Computed values

formula  space group  experimental value  theory  volume [Å³ per atom]
Sc8C3OSe3  R-3m  -  r2SCAN  16.6
MnBO₃  P2₁/m  -  r2SCAN+U  9.5
intermetallic ScMg₂Pd₂Ga  Pmc2₁  -  r2SCAN  18.0
EuMg₂OsH₈ (europium magnesium osmium hydride)  P3̄m1  -  r2SCAN  10.1
Eu2SI  R-3m  -  r2SCAN+rVV10  29.1
intermetallic Y₂Au₃Sn  Pmm2  -  r2SCAN  22.4
graftonite-type Fe₃P₂O₈  -  volume 11.57 Å³/atom (diffraction)  r2SCAN+U  11.7
Na₄AuPu₃S₈ (sodium gold plutonium sulfide)  C2/m  -  r2SCAN  23.2
ScCu₆O₈Cl  Fm3̄m  -  r2SCAN  11.6
Nb₄GaC₂ (niobium gallium carbide)  Cmcm  -  r2SCAN  13.9
intermetallic IrAu₂Zn₃  Cmmm  -  r2SCAN  14.9
TmRuGe  Pnma  -  r2SCAN  18.0
BiMg₂CrO₆ (bismuth magnesium chromium oxide)  Cmcm  -  r2SCAN+U  13.2
Sr₃CrN₄ (strontium chromium nitride)  Pmn2₁  Sr3CrN4 (Pbca): volume 17.02 Å³/atom (293 K, diffraction)  r2SCAN  18.1
ScHfRuIr  F-43m  -  r2SCAN  16.7
TlNi2S3  P-3m1  -  r2SCAN  19.3
Sc₂TaCo₅B₂ (scandium tantalum cobalt boride)  P4/mbm  -  r2SCAN  11.7
BiY₆As₂S₃  C2/m  -  r2SCAN  24.0
Fr2HgSe  Fm-3m  -  r2SCAN+rVV10  40.4
intermetallic HfCo₂Sn₂  Pmmn  -  r2SCAN  17.4
Tl₃Nd₂DyS₆ (thallium neodymium dysprosium sulfide)  C2/m  -  r2SCAN+rVV10  27.0
CaBi4Ti4O15  Cmc21  -  r2SCAN  12.6
CrOF  P2₁/m  -  r2SCAN+U  12.0
CsNbO(P2O7)  P21/c  CsNbO(P2O7) (C2/m): volume 16.70 Å³/atom (diffraction)  r2SCAN  16.9